Simulation summary

rock-salt bismuth monoselenide by r2SCAN meta-GGA (remark: without LO-TO splitting) → highest Γ-point phonon frequency 98 cm^-1; vs expt.: BiSe (P-3m1): highest zone-centre phonon = 156 cm⁻¹ (single crystal, Raman at room temperature)
TiPdGe (#189), under uniaxial strain of +1% in the [11-20] direction by PET-OMat-S (machine-learned potential) (remark: without LO-TO splitting) → highest Γ-point phonon frequency 243 cm^-1
Co2PtNi (I4/mmm), -2% biaxial strain in the (100) plane by r2SCAN meta-GGA (remark: without LO-TO splitting) → highest Γ-point phonon frequency 259 cm^-1
Al4P2AsSb (#160), at 8 GPa by r2SCAN meta-GGA (remark: without LO-TO splitting) → highest Γ-point phonon frequency 480 cm^-1
AuMgBi (F-43m), at 3 GPa by HSE03 (remark: without LO-TO splitting) → highest Γ-point phonon frequency 182 cm^-1
Ti3O (#167), using the Zr3O cell parameters by HISS (remark: without LO-TO splitting) → highest Γ-point phonon frequency 276 cm^-1
In5NP3As (#44), -3% strain along the [100] axis, no transverse cell relaxation by SevenNet-l3i5 (machine-learned potential) (remark: without LO-TO splitting) → highest Γ-point phonon frequency 400 cm^-1
Cd3Pt4Zn (#139) by PET-OMAD-S (machine-learned potential) (remark: without LO-TO splitting) → highest Γ-point phonon frequency 193 cm^-1